According to PET-OMAD-S+D3(BJ) (machine-learned potential), LiLaNBr (R3m, no. 160) has an elastic stiffness constant C$_{11}$ of 93.11 GPa, an elastic stiffness constant C$_{12}$ of 46.45 GPa, an elastic stiffness constant C$_{13}$ of 21.72 GPa, an elastic stiffness constant C$_{33}$ of 78.88 GPa and an elastic stiffness constant C$_{44}$ of -1.22 GPa.
According to r2SCAN meta-GGA, Y2NiCuC (P4/mmm) has a length of lattice vector a of 4.945 Å, a cell length c of 3.610 Å, a ρ$_{calc}$ of 5.871 g/cm³ and a mean nearest-neighbor separation of 2.323 Å.
At the optPBE-vdW level, Nb$_5$Pd (Cmmm, no. 65) shows an average DOS within approximately ±0.2 eV of the Fermi level of 0.901 states/eV per atom.
As measured, unstrained CdSe (P63mc) has a volume of 28.05 Å³/atom (diffraction). At the DFT (PBEsol) level, cubic cadmium selenide (F$\bar{4}$3m, no. 216) (+1.5% uniaxial strain along [110]) shows an atomic volume of 28 A^3/atom.
According to mTASK, ZnGePSb (Cc, no. 9) has a theoretical bandgap of 1.3 eV.
At the Stillinger-Weber (force field) level, ordered ZnS$_{0.4}$Se$_{0.2}$Te$_{0.4}$ (R3m, no. 160) shows a lowest Γ-point phonon frequency excluding acoustic modes (imaginary reported as negative) of 42.54 1/cm.
At the optB88-vdW level, Lu$_3$YO (Pm$\bar{3}$m, no. 221) (at 0.5 GPa) shows an average DOS within approximately ±0.2 eV of the Fermi level of 1.170 states/eV per atom.
At the vdW-DF-cx level, YSc$_5$AlN$_7$ (R3m, no. 160) (remark: doubtful: it includes the strain energy of another functional's geometry) shows a ΔH$_f$ of -2.0 eV atom⁻¹.
According to BEEF-vdW, PbZn$_3$S$_3$Te (P3m1, no. 156) has a theoretical bandgap of 0.5 eV.
At the DFT (PBEsol) level, TlSbTeO$_6$ (P312, no. 149) shows a bulk elastic modulus of 57 GPa.
At the DFT-LDA level, VCr3B2 (Fmm2) (-0.8% uniaxial strain along [001]) shows an average DOS within approximately ±0.2 eV of the Fermi level of 0.812 states/eV per atom, a strain energy per atom of 0.841 meV/atom and an applied uniaxial stress (σ > 0 for tension) of -3.763 GPa.
According to r2SCAN+D4, ordered SiTe$_{0.5}$S$_{1.5}$ (Cm, no. 8) has an effective mass of electrons of 0.81 m_0.
At the DFT-LDA level, KAuS$_2$ (P4/mbm, no. 127) shows a theoretical direct gap E$_g$,dir of 1.331 eV.
At the r2SCAN meta-GGA level, Cs$_2$AgCl$_7$ (I4/mmm, no. 139) (+0.8% uniaxial strain along [001]) shows a length of lattice vector a of 7.691 Å, a cell length c of 10.63 Å, a ρ$_{calc}$ of 3.285 g/cm³, a mean nearest-neighbor separation of 2.616 Å, a shortest Cl nearest-neighbour distance of 2.295 Å and a longest center-to-vertex distance in the Cl coordination polyhedron of 2.326 Å.
According to rev-vdW-DF2, CaLaRu$_2$Sn$_2$ (P4mm, no. 99) (+3% biaxial strain in the (001) plane) has an atomic volume of 26 A^3/atom.
At the r2SCAN+D4 level, Mg$_3$AlGaO$_6$ (R3m, no. 160) shows a theoretical direct gap E$_g$,dir of 3.814 eV.